{"compound": "Co5NiS8", "space_group": "F-43m", "method": "DFT (LDA)", "density of states within about 0.4 eV of the Fermi energy [states/eV per atom]": 0.635}
{"compound": "Sc2CoO", "space_group": "#166", "method": "AM05", "density of states within about 0.2 eV of the Fermi energy [states/eV per atom]": 0.689, "avg. Fermi velocity v_F [10⁵ m/s]": 3.071}
{"compound": "W2TaHfGe2", "space_group": "#99", "method": "DFT-HSE06", "lowest optical-branch frequency at the BZ center (negative for an imaginary mode) [cm-1]": 80.19}
{"compound": "V6NO", "space_group": "#148", "method": "r²SCAN+rVV10", "remark": "doubtful: it includes the strain energy of another functional's geometry", "E_form [eV per atom]": -0.94}
{"compound": "C2H7N3O2", "space_group": "#2", "system": "at 1 gigapascals", "method": "r²SCAN+D3(BJ)", "calculated bandgap energy [eV]": 3.94}
{"compound": "MgSiSe3", "space_group": "#15", "method": "DFT-PBEsol", "V/N [A^3/atom]": 23.3}
{"compound": "ZnAuAg3", "space_group": "P1", "method": "DFT-PBEsol", "E_form [eV per atom]": -0.06}
{"compound": "GaTiCl6", "space_group": "#148", "method": "DFT-PBEsol", "lowest optical-branch frequency at the BZ center (negative for an imaginary mode) [cm-1]": 83.73}
{"compound": "RuGaF6", "space_group": "R-3", "method": "r²SCAN+D3(BJ)", "largest single-site spin moment (m_max) [μB]": 0.733}
{"compound": "GaTlZnSe2Te2", "space_group": "#5", "system": "lattice fixed to that of ZnInGaSe2Te2", "method": "HSE03", "calculated bandgap energy [eV]": 0.73}
{"compound": "NiCd2O3", "space_group": "#164", "system": "parallel magnetic moments", "method": "DFT-HSE06", "magnetic moment per atom [μB per atom]": 0.33}
{"compound": "ReMoS4", "space_group": "#11", "method": "SCAN", "density of states within about 0.4 eV of the Fermi energy [states/eV per atom]": 0.265}
{"compound": "KrF2", "space_group": "P42/mnm", "system": "at 4 GPa", "method": "PET-OMat-S (machine-learned potential)", "remark": "doubtful: it includes the strain energy of another functional's geometry", "relative enthalpy ΔH vs. the I4/mmm polymorph [meV atom⁻¹]": 77.17}
{"compound": "Ba2BiTaO6", "space_group": "R-3", "system": "at 4 GPa", "method": "DD-RSH-CAM", "calculated lowest direct bandgap [eV]": 4.120, "median energy of optical transitions [eV]": 8.917, "lab value": "Ba2BiTaO6 (R-3): band gap 3.2 eV (film, 40 nm, optical absorption)"}
{"compound": "GeTe2", "space_group": "#205", "method": "DFT-r2SCAN", "longitudinal acoustic velocity (polycrystalline average) [km s⁻¹]": 2.905, "polycrystalline shear wave velocity [km s⁻¹]": 1.251, "Debye temperature (elastic) [K]": 133.7}
{"compound": "Ga3PBi2", "space_group": "#123", "system": "lattice fixed to that of In3PBi2", "method": "DFT-PBEsol", "density of states within about 0.2 eV of the Fermi energy [states/eV per atom]": 0.518}